Calculated properties

Crystal, Symmetry, System, Method, Result, observed
Cs2NaInCl6, "Fm-3m, No. 225", -, DFT (PBEsol), a-axis lattice constant 10.49 Å; density 3.542 g/cm3; average nearest-neighbour interatomic distance 2.774 Å, a = 10.536 Å (powder X-ray diffraction)
AuCuCoSn, "P3m1, No. 156", -, PET-OMat-S (machine-learned potential), bulk elastic modulus 98 GPa, -
FeBr2, "P-3m1, No. 164", at the lattice parameters of FeCl2, PW91, net spin moment 1.33 Bohr magnetons per atom, -
WMoS4, -, "sheet, isotropic in-plane strain of +3%", HSE06@PBE, E_vac − E_CBM 4.08 eV, -
BN, -, sheet, rSCAN, E_vac − E_CBM 0.88 eV, -
stannite Cu2CdSnS4, "I-42m, No. 121", -, SevenNet-l3i5 (machine-learned potential), cell volume per atom 21.8 Å3/atom, -
ZrHf2SSe5, P3m1, +1% uniaxial strain along [0001], GW (G₀W₀@PBE), computed band-gap energy 1.04 eV, -
Al4PAs3, "Cm, No. 8", -, PET-MAD-S 1.6 (machine-learned potential), modulus of rigidity (Hill average) 41.69 GPa; VRH Young's modulus 104.4 GPa; Voigt-Reuss-Hill Poisson ratio ν_VRH 0.253; Vickers hardness predicted by an empirical model 6.295 GPa; polycrystalline longitudinal sound velocity 6.102 km s⁻¹; vt (polycrystal) 3.510 km s⁻¹, -
w-AlN, -, "(10-10) biaxial strain, ε = -0.8%", PBE+D3(BJ), computed band-gap energy 4.30 eV, "unstrained AlN (wurtzite, P63mc): band gap = 6.2 eV (298 K)"
Cs2Ag8Te3Se3, "Pmm2, No. 25", -, r2SCAN meta-GGA, average DOS within approximately ±0.4 eV of the Fermi level 0.371 states/eV per atom, -
Hf2SnSiO8, "I-4m2, No. 119", "(001) biaxial strain, ε = +2%", DFT (PBEsol), cell volume per atom 12.3 Å3/atom, -
AlB4N5, "R3m, No. 160", -, GFN1-xTB (tight binding), C33 652.4 GPa; C44 172.2 GPa, -